1. 4H-SZn, starting from the P63mc structure: PBE volume per atom 20.3 Å³ per atom; vs experiment: volume = 19.81 Å³/atom (4-layer polytype, diffraction)
2. MoO<sub>6</sub>W (P2<sub>1</sub>), -2.25% [010] uniaxial strain, lateral dimensions fixed: PET-MAD-S 1.6 (machine-learned potential) E(ε) − E(0) 3.438 meV atom⁻¹, applied uniaxial stress (σ > 0 for tension) -2.745 GPa
3. CHfNZr (R3m): PBEsol formation energy per atom -1.53 eV/atom
4. SiSn (Cm): PBEsol volume per atom 21.2 Å³ per atom
5. Sn2Si3Ge5 (I-4m2), +2.4% biaxial strain in the (001) plane: PBEsol lattice parameter a 4.168 Å, unit-cell parameter c 28.26 Å, calculated density 4.632 g cm⁻³, mean NN distance 2.488 Å, shortest Si nearest-neighbour distance 2.454 Å, largest Si–ligand distance in the first coordination shell 2.462 Å
6. Sc2GeSb2Te7 (P-3m1): vdW-DF-C09 (remark: doubtful: the gap is so narrow that the bands may be inverted) harmonic average of the effective mass of holes over crystal directions 1.206 m_e
7. Hf<sub>3</sub>O<sub>8</sub>Zr (Immm): PBE+U calculated lowest direct bandgap 3.692 eV
8. delafossite AgInO<sub>2</sub> (R-3m), biaxially strained by -3.6% in the (10-10) plane: PBEsol unit-cell parameter c 18.14 Å, calculated density 7.502 g cm⁻³, mean NN distance 2.039 Å, shortest In nearest-neighbour distance 2.137 Å, largest In–ligand distance in the first coordination shell 2.188 Å, strain perpendicular to the (10-10) plane 3.672 %; vs experiment: unstrained AgInO2 (R-3m): a = 3.277, c = 18.878 Å (diffraction)
9. NbO<sub>4</sub>Y (P2<sub>1</sub>), +2.25% uniaxial strain parallel to [001]: PBEsol lattice parameter a 5.145 Å, cell parameter along the b axis 5.152 Å, unit-cell parameter c 5.456 Å, calculated density 5.705 g cm⁻³, mean NN distance 2.013 Å, shortest Nb nearest-neighbour distance 1.906 Å; vs experiment: unstrained NbO4Y (C2/c): density = 5.52 g/cm³
10. Gd2Au2Pb (P4/mbm): PBE+U volume per atom 25.2 Å³ per atom
11. N<sub>2</sub>NiSi (P3m1): PBE calculated E<sub>g</sub> 0.00 eV
12. GaSb<sub>3</sub>Se<sub>4</sub>Te<sub>2</sub>, sheet, strained +1% along both in-plane axes: PBE (remark: doubtful) E<sub>vac</sub> − E<sub>VBM</sub> 5.06 eV
13. PbSeTeZn (R3m): PBEsol formation energy per atom -0.32 eV/atom
14. C<sub>2</sub>GeSi (P3m1), P3m1-ordered, unlike-pair fraction 38%: PET-MAD-S 1.6 (machine-learned potential) formation energy per atom 0.02 eV/atom
15. P<sub>4</sub>TlY<sub>3</sub>Zn (P-43m), at 3 GPa: r²SCAN volume per atom 28.3 Å³ per atom
16. Co<sub>3</sub>Pd (R-3m), biaxially strained by -2.25% in the (0001) plane: PBE net spin moment 1.33 μB/atom
17. Heusler TiCo2Sn (Fm-3m): LDA (VWN) (remark: doubtful: the smearing may have much effect on the result) net spin moment 0.40 μB/atom; vs experiment: saturation moment per atom = 0.4925 μB (L2_1 Heusler, 5 K, SQUID magnetometry)
18. MgO<sub>7</sub>Zn<sub>6</sub> (C2/m): rigid-ion Morse (force field) (remark: without LO-TO splitting) highest phonon wavenumber at q = 0 (without LO–TO splitting) 689 1/cm
19. WMo3Se8 (P-6m2): PBE+D3(BJ) volume per atom 19.8 Å³ per atom
20. O<sub>6</sub>Pb<sub>2</sub>TiZr (P4/mmm), at 4.5 GPa: WC harmonic average of the effective mass of holes over crystal directions 0.417 m_e
21. CaPbO2 (Pmma): r²SCAN calculated E<sub>g</sub> 1.74 eV
22. NbSe<sub>5</sub>Te<sub>3</sub>W<sub>3</sub> (Cm), biaxially strained by +2% in the (100) plane: PBE+D3(BJ) (remark: doubtful) density of electronic states g(E) within roughly 0.4 eV on either side of the Fermi level 0.286 states/eV per atom
23. AlTaTi<sub>2</sub>W<sub>4</sub> (P4/mmm): PBE volume per atom 16.3 Å³ per atom
24. GaInTe<sub>2</sub> (P-6m2): LDA volume per atom 31.8 Å³ per atom